Calculated properties

According to r²SCAN, RbGdW2O8 in C2/c has a calculated slope of the minimum direct gap vs. ln(V/V0) of 0.96 eV, a logarithmic derivative of the magnetic moment with respect to volume of 0.01 and a bulk modulus −V(∂P/∂V) of 98.1 GPa. According to r2SCAN+rVV10, C₄H₂CdN₂O₂ in C2/c has a calculated slope of the minimum direct gap vs. ln(V/V0) of -0.53 eV and a bulk modulus −V(∂P/∂V) of 33.9 GPa. According to r2SCAN+rVV10, GdRbTe₃Zn in Cmcm has a calculated slope of the minimum direct gap vs. ln(V/V0) of 0.79 eV, a logarithmic derivative of the magnetic moment with respect to volume of 0.01 and a bulk modulus −V(∂P/∂V) of 21.4 GPa. At the r²SCAN level, Ba₅Ga₆O₁₄ in Cmc2₁ shows a calculated slope of the minimum direct gap vs. ln(V/V0) of -3.41 eV and a bulk modulus −V(∂P/∂V) of 82.4 GPa. According to r2SCAN+U, BaMn₂O₇Ti₂ in Imm2 has a calculated slope of the minimum direct gap vs. ln(V/V0) of 2.39 eV, a logarithmic derivative of the magnetic moment with respect to volume of 0.10 and a bulk modulus −V(∂P/∂V) of 94.6 GPa. According to r2SCAN+U, Cr2SiO4 in Fddd has a calculated slope of the minimum direct gap vs. ln(V/V0) of -0.33 eV, a logarithmic derivative of the magnetic moment with respect to volume of 0.16 and a bulk modulus −V(∂P/∂V) of 90.3 GPa. Experiment gives it a bulk modulus of 93.7 GPa (single crystal, high-pressure single-crystal X-ray diffraction to 9.22 GPa). According to r2SCAN+U, MgO₇V₃ in Pnma has a calculated slope of the minimum direct gap vs. ln(V/V0) of -0.54 eV, a logarithmic derivative of the magnetic moment with respect to volume of 0.09 and a bulk modulus −V(∂P/∂V) of 74.8 GPa. At the r²SCAN level, H₉Rb₂Tc in P6̄2m shows a calculated slope of the minimum direct gap vs. ln(V/V0) of 0.95 eV and a bulk modulus −V(∂P/∂V) of 17.1 GPa. At the r2SCAN+rVV10 level, C12H10N2O7S2Zn2 in P-1 shows a calculated slope of the minimum direct gap vs. ln(V/V0) of -1.60 eV and a bulk modulus −V(∂P/∂V) of 19.6 GPa. According to r²SCAN, As₄Pt₄Ti₃ in I4̄2m has a calculated slope of the minimum direct gap vs. ln(V/V0) of 0.21 eV and a bulk modulus −V(∂P/∂V) of 141 GPa. At the r²SCAN level, GeN₂OSi in P2₁ shows a calculated slope of the minimum direct gap vs. ln(V/V0) of -8.45 eV and a bulk modulus −V(∂P/∂V) of 103 GPa. According to r2SCAN+rVV10, K2HgSnSe4 in I-42m has a calculated slope of the minimum direct gap vs. ln(V/V0) of -1.14 eV and a bulk modulus −V(∂P/∂V) of 25.5 GPa.